First-principles data

We ran r2SCAN+U+rVV10 on trigonal Cs<sub>2</sub>CuVCl<sub>6</sub> (P-3m1, no. 164) and found that its calculated direct gap E<sub>g</sub>^dir is 0.21 eV.
In experiments on SrAl2H2 (P-3m1), the volume is 16.75 Å³/atom (diffraction). When SrAl2H2 (P-3m1) is calculated with r²SCAN, the V/N is 16.9 Å³ per atom.
When Hf2Zn (I4/mmm) is calculated with r²SCAN, the average interband ε₂ between 800 and 2500 nm is 20.
We ran r²SCAN on trigonal HfTi<sub>3</sub>Al<sub>2</sub> (P-3m1, no. 164) and found that its ε′(633 nm) is 5.5 and its Im(ε) at 633 nm is 22.
We ran r2SCAN+rVV10 on TlBa3I2 (Immm) and found that its per-atom electron population of the occupied I(5p) states is 5.7 and its band center ε_5p − E<sub>F</sub> of occupied I states is -5.04 eV.
When orthorhombic Bi<sub>2</sub>CuSbSe<sub>5</sub> (Cmc2<sub>1</sub>, no. 36) is calculated with r2SCAN+rVV10, the formation energy is -0.31 eV atom⁻¹.
We ran r²SCAN on LiYbCu2P2 (P-3m1) and found that its average Li Bader charge is 0.86 e, its average Yb Bader charge is 1.55 e, its average Cu Bader charge is 0.06 e and its average P Bader charge is -1.26 e.
When C5H11Cl2N3 (P21) is calculated with r2SCAN+rVV10, the modulus of elasticity in shear is 6.9 GPa, the Young's modulus is 18.1 GPa, the lateral contraction ratio ν is 0.32, the density ρ is 1.49 g/cm3, the modulus of hydrostatic compression is 15.5 GPa and the universal anisotropy factor A<sub>U</sub> is 1.2.